First-principles data

crystal  space group  case  functional  remark  result  measured
moissanite-6H (silicon carbide)  -  (0001) biaxial strain, ε_∥ = +4.5%, ε_⊥ = 0  GFN1-xTB (tight binding)  -  electron effective mass m* 0.63 mₑ  unstrained SiC (6H, P63mc): electron mass = 0.69 m_e
Sc4RuZnGa2  R-3m  [0001] axis strained uniaxially by -2.25%  PET-OMAD-S (machine-learned potential)  -  strain energy per atom 5.277 meV atom⁻¹; σ_uniaxial (tensile > 0) -4.400 GPa  -
RuNi3Si2  P-3m1  -  PET-OMat-S (machine-learned potential)  -  volume per atom 11.5 A^3/atom  -
Zn2PCl  P3m1  -  PBE+D3(BJ)  -  lowest Γ-point phonon frequency excluding acoustic modes (imaginary reported as negative) 48.87 1/cm  -
SnSiO4  C2  at 3 GPa  PBE0@PBE  -  computed band gap E_g 5.37 eV  -
TaC (tantalum carbide)  P3m1  -  rVV10  -  DOS near E_F (about ±0.2 eV) 0.684 states/eV per atom  -
In3Al3AsSb5  Pmm2  +1% biaxial strain in the (001) plane  MACE-MPA-0+D3(BJ) (machine-learned potential)  -  volume per atom 30.7 A^3/atom  -
RuCuAl  F-43m  -  DFT (LDA)  -  volume per atom 15.2 A^3/atom  -
MgHfHg6  P-6m2  -  BLYP  -  DOS near E_F (about ±0.2 eV) 0.500 states/eV per atom  -
HfVN2  Ama2  -  DFT (r2SCAN)  -  magnetization M 0.24 μB/atom  -
ordered K0.5Na1.5Ga3  I4mm  external pressure of 1.5 GPa  DFT (r2SCAN)  -  volume per atom 23.2 A^3/atom  -
AgCuNiSn  Pmm2  +3% uniaxial strain along [001]  DFT (PBE)  -  a-axis lattice constant 4.415 Å; b lattice parameter 5.427 Å; unit-cell parameter c 5.266 Å; ρ_calc 9.180 g/cm³; mean NN distance 2.680 Å; smallest first-neighbour distance of copper 2.687 Å  -
LiCaP  P-62m  -1% equibiaxial strain in (0001)  DFT (PBEsol)  -  lowest Γ-point phonon frequency excluding acoustic modes (imaginary reported as negative) 152.4 1/cm  -
Ga2AlAsSb2  P3m1  -  PET-OMat-S (machine-learned potential)  -  elastic stiffness coefficient c44 27.57 GPa  -
ordered SnS0.5Se0.25Te0.25  C2/m  (100) biaxial strain, ε_∥ = +1%, ε_⊥ = 0  optB88-vdW  -  strain energy per atom 1.834 meV atom⁻¹; average in-plane stress (tensile positive) 1.085 GPa  -
SiGe  P3m1  -0.8% biaxial strain in the (0001) plane  DFT (PBEsol)  -  volume per atom 21.2 A^3/atom  -
CdSnO3 (cadmium metastannate)  C2/m  -  HSE06@PBE  -  computed minimum vertical band gap 2.051 eV  CdSnO3 (Pnma): optical gap = 3.0 eV (at an unstated temperature)
NbBiCl  R3m  -  SevenNet-l3i5 (machine-learned potential)  doubtful: it includes the strain energy of another functional's geometry  ΔE_f -0.50 eV atom⁻¹  -
YAlN2  R-3m  -  HSE06@PBE  -  computed band gap E_g 1.88 eV  -
ε-Ag3Sn  Pmmn  +1.2% equibiaxial strain in (001)  DFT (PBEsol)  -  a-axis lattice constant 4.826 Å; b lattice parameter 5.991 Å; unit-cell parameter c 5.076 Å; ρ_calc 10.01 g/cm³; mean NN distance 2.909 Å; smallest first-neighbour distance of tin 2.925 Å  Ag3Sn (Pmmn): a = 2.99, c = 4.81 Å (on the paper's own axes); unstrained Ag3Sn (Pmmn): density = 9.83 g/cm³ (aged filings)
ordered Zr1.5Ti1.5CN2  Cm  [010] axis strained uniaxially by +2%  PET-MAD-S 1.6 (machine-learned potential)  -  strain energy per atom 4.802 meV atom⁻¹; σ_uniaxial (tensile > 0) 7.013 GPa  -
CoPd3Ge2Si2  Pm  external pressure of 9 GPa  PET-OMat-S (machine-learned potential)  -  volume per atom 14.1 A^3/atom  -
ZnTe  P6422  -  revPBE  -  VRH shear modulus G 19.29 GPa; VRH Young's modulus 50.61 GPa; VRH Poisson's ratio 0.312; v_L (polycrystal) 3.516 km/s; aggregate shear-wave velocity V_S 1.837 km/s  ZnTe (F-43m): shear modulus = 23.5 GPa, Young's modulus = 61.1 GPa, Poisson's ratio = 0.3, longitudinal speed of sound = 3.8 km/s (298 K)
W5Ge3Si7  Fmm2  -2% uniaxial strain along [100]  DFT (PBE)  -  DOS near E_F (about ±0.4 eV) 0.182 states/eV per atom; strain energy per atom 7.836 meV atom⁻¹; σ_uniaxial (tensile > 0) -8.876 GPa  -